Calculated properties

Calculations on Na2PtH2 in I4/mmm with DFT (r2SCAN) yield a heat of formation of -0.38 eV atom⁻¹.
With DFT (r2SCAN), we obtain for Dy3Sc2S6 in C2/m a minimum principal-axis plasma energy ħω_p,min of 3.82 eV, a solar absorptivity of a planar surface of 52 %, a luminous transmittance in daylight (200 nm film) of 6 % and a ratio of the second-largest to the largest principal plasma energy of 0.88.
With DFT (r2SCAN), we obtain for L12 ScAl3 in Pm-3m a volume of 17.0 Å^3/atom.
In the lab, ThAl2 (P6/mmm) shows a formation enthalpy of -140 kJ/mol (298 K, direct synthesis calorimetry). Calculations on ThAl2 in P63/mmc with DFT (r2SCAN) yield a heat of formation of -0.46 eV atom⁻¹.